Benchmark for Na5NbO5 (C2/c)

Volume: calculated: r2SCAN meta-GGA 13.88 Å³/atom | experiment: 13.87 Å³/atom (diffraction)